Simulation summary

ordered In0.5Al0.5P (P3m1, No. 156) by GFN1-xTB (tight binding) => V/N 24.0 A^3/atom
cryolite-type sodium hexafluoroscandate, +2% biaxial strain in the (001) plane by PET-OMat-S (machine-learned potential) => V/N 14.0 A^3/atom [measured: unstrained Na3ScF6 (P21/c): volume 13.20 Å³/atom (diffraction)]
ordered Mg0.75Zn0.25O (P3m1, No. 156) by MACE-MPA-0+D3(BJ) (machine-learned potential) => V/N 11.9 A^3/atom
Pb3Sn2TiO9 (Pm) by MACE-MPA-0 (machine-learned potential) => V/N 13.9 A^3/atom
Lu3Ni8Al (P6_3/mmc, No. 194) by GGA-PBE => V/N 14.2 A^3/atom
Zn2Hg4S3Te3 (P3m1) by PET-MAD-S 1.6 (machine-learned potential) => V/N 28.2 A^3/atom
indium(III) phosphate (Pnma, No. 62) by PET-OMat-S (machine-learned potential) => V/N 12.9 A^3/atom [measured: InPO4 (Cmcm): volume 11.75 Å³/atom (diffraction)]
HfZr2Ti2N5 (R-3m, No. 166), -0.8% biaxial strain in the (0001) plane by GGA-PBEsol => V/N 10.6 A^3/atom
KAuO5 (Ibam, No. 72) by GGA-PBE => V/N 17.7 A^3/atom
CuInIr4O8 (F-43m, No. 216), +2.4% uniaxial strain along [110] by GGA-PBE => V/N 12.7 A^3/atom
Hf2CSi (R-3m) by GGA-PBE => V/N 15.6 A^3/atom
TiZrC2 (P63mc) by GGA-PBEsol => V/N 12.9 A^3/atom
Pt6GaPb (P4/mmm, No. 123) by PET-OMat-S (machine-learned potential) => V/N 16.5 A^3/atom
α-quartz silicon dioxide (P3_221, No. 154), -0.5% biaxial strain in the (0001) plane by Tersoff (force field) => V/N 13.7 A^3/atom [measured: unstrained SiO2 (P3221): volume 12.55 Å³/atom (diffraction)]
Cr4ZnSiC2 (P-6m2, No. 187) by PET-OMAD-S (machine-learned potential) => V/N 10.5 A^3/atom
Th2SbN2 (I4/mmm, No. 139) by GGA-PBEsol => V/N 21.9 A^3/atom [measured: volume 22.25 Å³/atom (diffraction)]